Q: What does GGA-PBEsol give for Co₃CuAl₄ (No. 10)?
A: The density of states within about 0.2 eV of the Fermi energy is 0.557 states/eV per atom, the polycrystalline shear modulus in the Voigt-Reuss-Hill approximation is 86.20 GPa, the isotropic Young's modulus in the Voigt–Reuss–Hill (VRH) scheme is 220.8 GPa, the ν_H is 0.281, the longitudinal sound velocity v_l (polycrystalline) is 6.813 km s⁻¹ and the isotropic aggregate V_S is 3.760 km s⁻¹.

Task: estimate the HSE result for a neutral Pt vacancy defect (Vac(Pt)) in Sc₂Rh₄Pt₂B (No. 139) (36-atom cell).
Answer: density of states within about 0.4 eV of the Fermi energy 0.521 states/eV per atom

Q: What does GGA-PBEsol give for a neutral Mo-on-W antisite defect (Mo(W)) (next to 2 Mo and 6 W) in W₈Mo (No. 139) (27-atom cell)?
A: The density of states within about 0.4 eV of the Fermi energy is 0.534 states/eV per atom.

Q: What does r²SCAN give for Sc substituting for Ti (Sc(Ti)) in a sheet of ordered Hf₀.₂₅Zr₀.₂₅Ti₀.₅S₂ (1 in 6) (remark: doubtful)?
A: The energy of substitution is -0.40 eV.

Q: What does GGA-PBEsol give for the Li₂TiN₂ (11-20) surface (No. 164) (6.1 Å film)?
A: The electron affinity χ is 2.08 eV.

Task: estimate the mBEEF result for Y₂Ge₃ (No. 12).
Answer: density of states within about 0.4 eV of the Fermi energy 0.352 states/eV per atom

Q: What does LDA give for the ordered Cd₀.₂₅Zn₀.₇₅S (010) surface (No. 8) (7.7 Å film)?
A: The electron affinity χ is 3.99 eV.

Q: What does r²SCAN give for AgAlTe₂ (No. 122)?
A: The C44 is 24.31 GPa, the ν_H is 0.333, the longitudinal sound velocity v_l (polycrystalline) is 3.671 km s⁻¹, the isotropic aggregate V_S is 1.836 km s⁻¹ and the θ_D^el is 195.9 K.

Q: What does GGA-PBEsol give for the (110) surface of Sc4O (Cmce) (8.4 Å film)?
A: The mean nearest-neighbour (NN) spacing is 2.152 angstrom, the height difference between the highest and lowest nuclei in the film is 7.104 angstrom and the smallest interatomic separation is 2.049 angstrom.

Q: What does HSE give for the ZrPtGe (010) surface (No. 62) (5.9 Å film)?
A: The density of states within about 0.2 eV of the Fermi energy is 0.545 states/eV per atom.

Q: What does r²SCAN give for marcasite RuP₂?
A: The density is 6.198 g/cm^3, the mean nearest-neighbour (NN) spacing is 2.272 angstrom, the a-axis lattice constant is 5.111 angstrom, the unit cell dimension b is 5.899 angstrom, the lattice constant c is 2.897 angstrom and the ⟨d_NN⟩ for P is 2.230 angstrom.
As measured, it has a density of 6.261 g/cm³ (x-ray) and a = 5.117, b = 5.891, c = 2.871 Å (diffraction, on the paper's own axes).

Task: estimate the LDA result for Br substituting for O (Br(O)) in β-cristobalite SiO₂ (No. 122) (1 in 16).
Answer: total spin moment per cell 1 Bohr magnetons and maximum local spin moment 0.061 Bohr magnetons

Task: estimate the r²SCAN+D4 result for Br substituting for F (Br(F)) in a sheet of CuF₃ (1 in 24).
Answer: total spin moment per cell 16 Bohr magnetons and maximum local spin moment 1.202 Bohr magnetons

Task: estimate the HSE06+D3(BJ) result for Cd substituting for Zn (Cd(Zn)) (site 1 of 2) in Zn₂In₂S₅ (No. 160) (1 in 8).
Answer: calculated largest E_g near the Fermi energy 1.208 eV and calculated occupied-unoccupied gap 1.208 eV
In experiments on undoped Zn2In2S5 (IIIa, R3m), the band gap is 2.7 eV (300 K, direct, E perpendicular to c, absorption).

Q: What does HSE give for Cr substituting for Si (Cr(Si)) in high-pressure clinoenstatite (MgSiO₃) (1 in 8)?
A: The a-axis lattice constant is 9.434 angstrom, the unit cell dimension b is 8.868 angstrom, the lattice constant c is 5.036 angstrom, the doped-site bond distance d_avg, averaged over the 4 nearest neighbours is 1.764 angstrom and the relative variation of the volume per atom is 0.877 %.

Task: estimate the GGA-PBEsol result for Sn substituting for Fe in Rb2LiFeF6 (Fm-3m) (1 in 4) (remark: doubtful: two programs disagree under PBEsol).
Answer: energy of substitution -0.86 eV

Task: estimate the r²SCAN result for the CaLa₃Pt₂ (110) surface (No. 26) (13.0 Å film).
Answer: surface formation energy 0.80 J/m2

Q: What does N12 give for a (101) surface slab of Zr₅Ga₃ (about 7 Å thick, with Si for the outermost Ga)?
A: The WF is 3.35 eV.

Task: estimate the HSE result for the (10-10) surface of La3RhPt2Sn3 (P-62m) (6.6 Å film) (remark: doubtful: it includes the strain energy of another functional's geometry).
Answer: surface formation energy 1.19 J/m2

Q: What does DD-r²SCANH give for a neutral B vacancy defect (Vac(B)) in NaSr₃Be₃B₃O₉F₄ (No. 160) (46-atom cell) (remark: doubtful: the run may have ended in a false, metastable or unconverged electronic or spin state)?
A: The calculated largest E_g near the Fermi energy is 5.142 eV, the calculated occupied-unoccupied gap is 5.142 eV, the total spin moment per cell is 1 Bohr magnetons and the maximum local spin moment is 0.738 Bohr magnetons.

Task: estimate the GGA-PBEsol result for Au₅CuBi (No. 123).
Answer: density of states within about 0.4 eV of the Fermi energy 0.356 states/eV per atom

Q: What does GGA-PBEsol give for Pb substituting for As (Pb(As)) in TaNb₅AsP₅ (No. 1) (1 in 4)?
A: The energy of substitution is 3.61 eV.

Q: What does r²SCAN give for the V₇Co₆ (10-11) surface (No. 166) (4.0 Å film)?
A: The density of states within about 0.2 eV of the Fermi energy is 1.566 states/eV per atom.

Task: estimate the r²SCAN+SOC result for the Ag₉Cu (101) surface (No. 83) (10.1 Å film).
Answer: density of states within about 0.2 eV of the Fermi energy 0.274 states/eV per atom